Simulation summary

## NbSbO5 [Cmc21, No. 36]
DFT-r2SCAN results
remark: doubtful: it includes the strain energy of another functional's geometry
mixing enthalpy with respect to Cmcm Sb2O5 and Cmcm Nb2O5: 16.55 meV/atom

## MgZnO2 [Cm, No. 8], In replacing Zn (In_Zn) (site 2 of 3), 1 in every 9 substituted
revPBE+D3(BJ) results
remark: doubtful: it includes the strain energy of another functional's geometry
substitution energy: 1.10 eV

## PbSnS2 [Amm2, No. 38], (010) face, 6.1 Å thick layer
HSE06@PBE results
remark: doubtful
calculated direct gap Eg,dir: 1.838 eV

## rock-salt titanium nitride, (110) face, 7.4 Å thick layer
DFT-r2SCAN results
surface energy γ: 3.02 J m⁻²

## NaLiZn3Te4 [P-43m, No. 215]
SevenNet-0 (machine-learned potential) results
E_form: -0.58 eV atom⁻¹

## sinoite (disilicon dinitride oxide), neutral N vacancy defect (Vac_N), supercell of 30 atoms
r2SCAN+D3(BJ) results
net spin magnetisation per cell: 1 Bohr magnetons
largest on-site spin moment: 0.055 Bohr magnetons

## W2MoVS8 [Pmm2, No. 25], neutral vanadium-on-W antisite (site 1 of 2), 24-atom host supercell, chemical potentials taken from the elemental phases
PBE+D3(BJ) results
energy of formation: 0.02 eV

## alpha-germanium, (110) face, hydrogen-terminated film, 10.2 Å thick
DFT-PBE results
ionization energy: 4.42 eV

## VNbCN [P3m1, No. 156], ε_biaxial = -1.5%, strain plane (0001)
DFT-PBEsol results
density of electronic states g(E) within roughly 0.4 eV on either side of the Fermi level: 0.467 states/eV per atom

## CsRb, film with its surfaces parallel to the (010) planes, thickness: approx. 13 Å, indexing: ordered cell, substitution: Ba for outermost Cs
DFT-PBEsol results
density of electronic states g(E) within roughly 0.2 eV on either side of the Fermi level: 1.582 states/eV per atom

## strontium hydride [Fm-3m, No. 225]
DFT-PBEsol results
length of lattice vector a: 5.793 angstrom

## HfTiV2O8 [Pm, No. 6]
PET-OMat-S (machine-learned potential) results
bulk elastic modulus: 78 GPa

## InGaN2 [R-3m]
DFT (LDA) results
calculated energy band gap: 0.26 eV
expt.: In0.5Ga0.5N (alloy, wurtzite, P63mc): band gap = 1.75 eV (film, 295 K, optical absorption)

## TaMoS2Se2 [P-6m2, No. 187], neutral Se vacancy defect (Vac_Se), 24-atom host supercell, chemical potentials taken from the elemental phases
rev-vdW-DF2 results
energy of formation: 3.00 eV

## chalcopyrite copper gallium sulfide [I-42d, No. 122], Hg replacing Ga (Hg_Ga), 1 in every 8 substituted
DFT-PBEsol results
length of lattice vector a: 5.314 angstrom
unit-cell parameter c: 10.69 angstrom
average distance from the dopant site to its 4 nearest neighbors: 2.499 angstrom
relative change in volume per atom: 1.498 %

## Ge5Si2C [P3m1, No. 156], neutral C-on-Si antisite (C_Si) (site 1 of 2), 32-atom host supercell, chemical potentials taken from the elemental phases
rev-vdW-DF2 results
energy of formation: 1.80 eV